Simulation summary

- TiNbSi2 in Pmm2: PBEsol formation energy -0.52 eV per atom
- HfTa2MoC4 in R3m: r2SCAN lattice constant a 3.166 Å, lattice constant c 31.03 Å, density 12.65 g/cm³, mean distance to the nearest neighbour 2.227 Å, shortest distance from Hf to its first shell of neighbours 2.268 Å, longest distance from Hf to its first shell of neighbours 2.288 Å
- anti-Ruddlesden–Popper Ca4Bi2O, under uniaxial strain of -1.5% in the [001] direction: PBEsol (remark: doubtful) mean electronic relative permittivity 11.63, long-wavelength refractive index (mean over directions) 3.411
- 1T-hafnium disulfide, under uniaxial strain of -1% in the [1-100] direction: GW (G0W0 from PBEsol) calculated smallest direct gap 2.652 eV
- Na2CoNiO4 in P-3m1, +1.6% biaxial strain in the (0001) plane, other dimensions held: CHGNet 0.3.0 (machine-learned potential) energy relative to the unstrained cell 3.840 meV/atom, mean in-plane stress, positive in tension 3.603 GPa
- HfNbNO3 in P21, ε_biax = -0.5% in the (001) plane: SevenNet-l3i5 (machine-learned potential) volume 11.5 Å³ per atom
- InGaP2 in Cm, at 1 GPa: PBEsol longest distance from Ga to its first shell of neighbours 2.377 Å, change in volume -1.282 %
- kesterite copper zinc germanium selenide: r2SCAN volume 21.8 Å³ per atom; vs lab value: Cu2ZnGeSe4 (I-42m): volume 21.73 Å³/atom (diffraction)
- AgIn in P3m1, ε_biax = +1.6% in the (0001) plane: LDA (remark: doubtful: the k-mesh, or the interpolation on it, may be too coarse) density of states within about 0.2 eV of the Fermi level 0.349 states/eV per atom
- WSeTe, sheet, +1.2% biaxial strain in its plane: r2SCAN energy relative to the unstrained cell 3.997 meV/atom, mean in-plane stress, positive in tension 1.525 N/m
- bismuth monoselenide in Fm-3m, external pressure of 3 GPa: PET-OMat-S (machine-learned potential) volume 28.2 Å³ per atom; vs lab value: BiSe (Fm-3m) at ambient pressure: volume 26.87 Å³/atom (diffraction)
- Ru5Cu3 in Im-3m: PBE magnetic moment 0.39 μB per atom
- RuFeCoSi in F-43m: MACE-MPA-0 (machine-learned potential) shear modulus (Hill average) 99.42 GPa, Young's modulus (Hill average) 262.3 GPa, elastic constant C11 335.6 GPa, elastic constant C12 194.3 GPa, elastic constant C44 125.0 GPa, Poisson's ratio (Hill average) 0.319
- Pb2NiN2 in I4/mmm: PBEsol lattice constant a 3.787 Å, lattice constant c 11.67 Å, density 9.944 g/cm³, mean distance to the nearest neighbour 2.007 Å
- WO3 in Pm-3m: PBEsol formation energy -2.19 eV per atom; vs lab value: formation enthalpy -843 kJ/mol (ReO3 type)
- CdZnHf4O10 in Amm2, cell parameters taken from CdZnGe4O10: PBEsol hole mass (harmonic mean over directions) 1.433 m_e